Computed values

PBE gives the CsCl-type PdAl(110) surface (6.5 Å slab) an E_vac − EF of 4.7 eV.
PBEsol gives the orthorhombic PdSe2(100) surface (15.8 Å slab) an E_vac − EF of 5.1 eV. As measured, PdSe2 (puckered pentagonal layered, Pbca) has a work function of 4.88 eV (film, 20 layers, Kelvin probe force microscopy).
PBEsol predicts that a (111)-oriented surface of GdPt3 intermetallic [Pm-3m, #221] (9.4 Å slab) has an E_vac − EF of 4.3 eV.
PBEsol predicts that a (100)-oriented surface of titanium gallium antimonide TiGaSb [Fdd2, #43] (3.9 Å slab) has an E_vac − EF of 4.5 eV.
PBE gives a (010)-oriented surface of hafnium zirconium nitride HfZr5N6 [C2/m, #12] (9.6 Å slab) an E_vac − EF of 2.7 eV.
PBE gives a (10-11)-oriented surface of Au4Ag intermetallic [R-3m, #166] (10.1 Å slab) an E_vac − EF of 5.0 eV.
LDA predicts that a sheet of TiS2 [P-3m1] (2 layers) has an E_vac − EF of 6.1 eV.
PBEsol gives a sheet of palladium niobium sulfide PdNb2S6 (remark: doubtful) an E_vac − EF of 5.7 eV.
rev-vdW-DF2 gives a (110)-oriented surface of MnNiAl2 intermetallic [P4/mmm, #123] (5.9 Å slab) an E_vac − EF of 4.9 eV.
r2SCAN predicts that the Th2SiGe(010) surface [Pmc21, #26] (5.9 Å slab) has an E_vac − EF of 3.1 eV.
revPBE gives the (110) surface of NiCuSi [F-43m] (3.8 Å film) an E_vac − EF of 4.2 eV.
PBEsol predicts that the L10 NiFe(110) surface [P4/mmm, #123] (7.0 Å slab) has an E_vac − EF of 4.7 eV.
LDA predicts that a neutral P vacancy (next to 4 Ti and 2 Zr) in a sheet of ZrTi3Te4P2 (supercell size: 20 atoms) has an E_vac − EF of 5.1 eV.
PBE predicts that the Hf5CN4(110) surface [I4/m, #87] (15.3 Å slab) has an E_vac − EF of 2.7 eV.
PBEsol gives a (100)-oriented surface of barium strontium silicide BaSrSi4 [I-4m2, #119] (4.5 Å slab) (remark: doubtful) an E_vac − EF of 2.6 eV.
PBE predicts that a (10-10)-oriented surface of scandium indium nitride ScInN2 [R-3m, #166] (4.7 Å slab) has an E_vac − EF of 3.6 eV.